Crystal & Space group & System & Method & Remark & Result & lab value \\
\hline
Sc₄AsTe₃ & I4/mmm & - & DFT (r2SCAN) & - & lattice constant a 5.770 Å; lattice constant c 11.72 Å & - \\
(110) Cs₂TiF₆ surface & Fm3̄m & 12.7-Å-thick slab & hybrid DFT (HSE06) & - & mean distance to the nearest neighbour 2.148 Å; distance between the film's outermost nuclei 12.06 Å; shortest distance between two atoms 1.842 Å & - \\
Pt₂CuAl₂ & P4/mbm & - & DFT (r2SCAN) & - & lattice constant a 7.255 Å; lattice constant c 2.806 Å & - \\
CoPt₂Al₄ & R3̄m & neutral aluminum-on-platinum antisite, calculated in a cell of 28 atoms & DFT (r2SCAN) & - & mean outward shift of the defect site's first shell of neighbours 0.029 Å; largest shift of a host atom 0.166 Å & - \\
Na₂PbMnBr₆ & R3 & neutral sodium vacancy (site 2 of 2), relative to the pure elements, supercell of 30 atoms & DFT (PBEsol) & - & defect formation energy 3.11 eV & - \\
Y₈GaGe₃Te₄ & R3̄m & substitutional arsenic on the germanium site, 1 out of 6 & HISS & - & density of states within about 0.4 eV of the Fermi level 0.247 states/eV per atom & - \\
KV₃O₈ & P2₁/m & - & DFT (r2SCAN) & - & lattice constant a 5.002 Å; lattice constant b 8.396 Å; lattice constant c 7.703 Å & a = 4.974, b = 8.379, c = 7.636 Å (powder XRD, on the paper's own axes) \\
SnGeTe2 & Pm & neutral Te vacancy (site 4 of 4), 32-atom cell & hybrid DFT (HSE06) & - & calculated gap between filled and empty levels 0.000 eV & - \\
Hf₆InGaN & F4̄3m & - & PET-OMat-S (machine-learned potential) & - & bulk modulus 128 GPa & - \\
Y₉CuPd₂₃Au₃ & Cm & - & DFT (PBEsol) & - & density of states within about 0.4 eV of the Fermi level 0.477 states/eV per atom & - \\
CrSeI & P2₁/m & 2D sheet, 1 layer thick & TM & - & hole mass (harmonic mean over directions) 1.420 m_e; largest spin moment on one atom 3.054 μB & - \\
Cd3ZnSeTe3 & Pm & - & DFT (PBEsol) & - & lattice constant a 6.276 Å; lattice constant b 4.442 Å; lattice constant c 8.888 Å & - \\
(100) PrCuSb₂ surface & P4/nmm & 4.3-Å-thick slab & rVV10+U & - & net moment 0.53 μB per atom & - \\
(110) CaNiIn₄ surface & Cmcm & 4.2-Å-thick slab & PET-OMat-S (machine-learned potential) & - & surface energy 0.70 J/m² & - \\
A15 Mo3Al & Pm-3n & Li substituting for Mo, 1 in 24 & r2SCAN+rVV10 & - & density of states within about 0.4 eV of the Fermi level 0.489 states/eV per atom & - \\
Ti₆PdBi & Pm3̄ & substitutional germanium on the bismuth site, 1 out of 4 & DFT (PBEsol) & - & substitution energy -1.38 eV & - \\
(112̄0) ZrAuCu surface & P6̄m2 & 6.7-Å-thick slab & DFT (PBEsol) & - & calculated band gap 0.00 eV & - \\
Hf₆CN & P3̄1c & - & MS-B86bl & - & density of states within about 0.4 eV of the Fermi level 0.729 states/eV per atom & - \\
Pb₇S₂Se₃Te₂ & P1̄ & substitutional oxygen on the selenium site (site 1 of 2), 1 out of 6 & MACE-MPA-0 (machine-learned potential) & - & substitution energy -0.71 eV & - \\
Sr₂PdNi₃As₄ & P4̄m2 & - & r2SCAN+rVV10 & - & energy of formation -0.75 eV per atom & - \\
ordered Hf₀.₂₅Zr₀.₇₅TiGe & Amm2 & - & DFT (r2SCAN) & - & mean distance from Zr to its 5 nearest neighbours 2.795 Å & - \\
(112̄0) ordered ZrZnGa₀.₅Al₀.₅ surface & P6̄m2 & 8.5-Å-thick slab & DFT (r2SCAN) & - & surface energy 1.75 J/m² & - \\
Sc₃NiGa₃Si₂ & P31m & neutral scandium vacancy, calculated in a cell of 27 atoms & DFT (PBEsol) & - & density of states within about 0.4 eV of the Fermi level 0.397 states/eV per atom & - \\
Ta6Ru7 & R-3m & (10-11) surface, 13.1 Å film & hybrid DFT (HSE06) & - & density of states within about 0.2 eV of the Fermi level 0.626 states/eV per atom & - \\
(010) Ca₂ZrO₄ surface & Pbam & 14.7-Å-thick slab & DFT (PBEsol) & - & ionization potential 4.94 eV & - \\
Mn₃ZnC & Pm3̄m & substitutional gallium on the zinc site, 1 out of 7 & PBEsol+DMFT & - & largest lasting moment of a d shell in the paramagnet 2.677 μB; largest instantaneous moment of a d shell 3.075 μB & - \\
MnIn₂GeO₆ & R3 & - & DFT (r2SCAN) & - & largest spin moment on one atom 4.290 μB & - \\
ordered Cd₀.₇₅Hg₀.₂₅Se₀.₅Te₀.₅ & Pm & neutral tellurium vacancy (next to 3 Cd and 1 Hg), calculated in a cell of 32 atoms & DFT-LDA & - & calculated widest gap near the Fermi level 0.565 eV; calculated gap between filled and empty levels 0.565 eV & - \\
Fe3PtPd2 & Pmmm & (110) surface, 4.3 Å film & BEEF-vdW & doubtful & spin polarisation near the Fermi level -66.44 % & - \\
(100) BaMgGa₃ surface & I4̄m2 & 6.8-Å-thick slab & hybrid DFT (HSE06) & - & calculated band gap 0.00 eV & - \\
ordered Mg₀.₅Zn₀.₅S₀.₂₅Te₀.₇₅ & Pm & neutral magnesium vacancy (next to 4 Te), calculated in a cell of 32 atoms & DFT (r2SCAN) & doubtful: the moment doesn't fit the electron count, so bands are partly filled on this k-mesh & net spin moment of the cell 1.782 μB; largest spin moment on one atom 0.229 μB & - \\
InCu₃O₂ & Ibam & neutral copper vacancy (site 1 of 2), calculated in a cell of 36 atoms & DFT (PBEsol) & - & density of states within about 0.4 eV of the Fermi level 0.233 states/eV per atom & - \\